Simulation summary

LiK2P [#160] by r2SCAN (remark: doubtful) -> direction-averaged hole mass mh (harmonic mean) 0.618 m_0
cesium zirconium chloride (Cs2ZrCl6) [#164] by rMGGAC -> theoretical VBM–CBM gap 4.32 eV [experiment: Cs2ZrCl6 (Fm-3m): optical gap = 4.77 eV (nanostructure, UV-visible absorption onset)]
Ga2AlBAs4 [P3m1] by vdW-DF3-opt1 -> average volume per atom 20.6 Å^3/atom
ZnLa2BaSe5 [#140], on the lattice of BaLa2ZnS5 by HSE06 -> theoretical VBM–CBM gap 1.45 eV
sinoite (disilicon dinitride oxide), -1.5% uniaxial strain along [001] by rev-vdW-DF2 -> theoretical minimum vertical band gap 5.028 eV
Ti2MoSb [P4/mmm] by MACE-MPA-0 (machine-learned potential) -> enthalpy of formation -0.30 eV/atom
Ag3K3P2 [#166] by r2SCAN -> average volume per atom 26.4 Å^3/atom
Mg4TaNbN6 [Cm], +1.6% biaxial strain in the (100) plane by r2SCAN -> average volume per atom 13.4 Å^3/atom
orthorhombic CsPbBr3 [Pnma], +1.6% uniaxial strain along [001] by LDA -> ΔE vs. the undeformed cell 0.685 meV atom⁻¹, σ (uniaxial, tension positive) 0.396 GPa
ZrHf2SSe5 [#8], +2% biaxial strain in the (001) plane by HSE06+D3 -> theoretical minimum vertical band gap 2.076 eV, ΔE vs. the undeformed cell 8.704 meV atom⁻¹, ⟨σ∥⟩ (tension positive) 2.642 GPa
AlZnRh2 [#225] by LDA -> theoretical VBM–CBM gap 0.00 eV
W2InScO8 [#164], at 6 GPa by CAM-B3LYP -> theoretical VBM–CBM gap 6.31 eV
PtCaSi [#129] by r2SCAN -> DOS within ~0.2 eV of EF 0.522 states/eV per atom, direction-averaged ωp 4.532 eV, Drude ħω_p (ab-plane component) 5.205 eV, intraband plasma energy for polarisation parallel to the c axis 2.729 eV, direction-averaged ρλ 13.72 10⁻¹⁶ Ω m², product of resistivity and electron mean free path in the ab plane 10.35 10⁻¹⁶ Ω m²
TlMgAlCl6 [P312] by HSE06 -> enthalpy of formation -1.66 eV/atom
Mg2CdZnSe2S2 [Cm] by HSE06 (remark: doubtful: it includes the strain energy of another functional's geometry) -> energy of mixing ΔE_mix (reference states: Mg2CdZnSe4 and Mg2CdZnS4, both in space group Cm) 4.933 meV atom⁻¹
RuAsP [#31], +3% biaxial strain in the (001) plane by PBEsol -> average volume per atom 16.2 Å^3/atom
Al5AsSb4 [Imm2], at 2 GPa by vdW-DF2 -> average volume per atom 29.9 Å^3/atom
MgSnSe2 [P-3m1], on the lattice of MgGeSe2 by LDA (remark: doubtful: the gap is so narrow that the bands may be crossed or inverted) -> theoretical minimum vertical band gap 0.118 eV
CuNiIrBa [#160] by HSE06 -> elastic stiffness constant C13 22.95 GPa, elastic stiffness constant C33 127.3 GPa, elastic stiffness constant C44 8.47 GPa, ν_VRH 0.336
Al2Cu2TeSeS2 [#1] by PET-MAD-S 1.6 (machine-learned potential) -> average volume per atom 21.1 Å^3/atom
TiP2S6 [#146] by LDA -> direction-averaged hole mass mh (harmonic mean) 1.004 m_0
Al2VF4 [#139] by LDA -> largest local spin magnetic moment μ_spin 2.044 μB
Zn2Pt3W [#123] by HSE06 -> DOS within ~0.2 eV of EF 0.344 states/eV per atom, shear modulus (VRH average) 95.20 GPa, Young's modulus (Voigt–Reuss–Hill average) 247.6 GPa, elastic stiffness constant C11 409.4 GPa, elastic stiffness constant C12 52.80 GPa, elastic stiffness constant C13 161.2 GPa
GaTiB [#187] by optB88-vdW -> theoretical VBM–CBM gap 0.00 eV